First-principles data

Crystal & Space group & Case & Functional & Remark & Result & measured \\
\hline
orthorhombic iron manganese boride FeMn$_3$B$_2$ & Fmm2 & +2% equibiaxial strain in (001) & HSE12s & - & average volume per atom 8.6 Å³/atom & - \\
rhombohedral BaTiO3 & R3m & at 5 GPa & DFT (r2SCAN) & without LO-TO splitting & highest-frequency Γ mode without LO–TO splitting 511 1/cm & BaTiO3 (R3m) at ambient pressure: highest zone-centre phonon 522 cm⁻¹ (single crystal, Raman scattering) \\
BaSr2MgTe4 & P2/m & - & DFT-PBEsol & without LO-TO splitting & highest-frequency Γ mode without LO–TO splitting 173 1/cm & - \\
cubic InGeSb & P2$_1$3 & - & TPSS & - & DOS near E$_F$ (about ±0.4 eV) 0.591 states/eV per atom & - \\
Si5C3 & R3m & -1% uniaxial strain along [0001] & DFT (LDA) & - & DOS near E$_F$ (about ±0.2 eV) 0.159 states/eV per atom & - \\
InGa3P2Sb2 & P-4m2 & -3% biaxial strain in the (001) plane, other dimensions held & DFT (r2SCAN) & - & strain-induced change in total energy 22.51 meV/atom; avg. in-plane stress (+ = tension) -4.993 GPa & - \\
tetragonal Nb-Cu compound Nb$_2$Cu & I4/mcm & - & TM & - & average volume per atom 15.9 Å³/atom & - \\
BaCd3Sn2O8 & Pm & - & DFT (r2SCAN) & doubtful & hole effective mass (harmonic mean over directions) 2.564 m₀ & - \\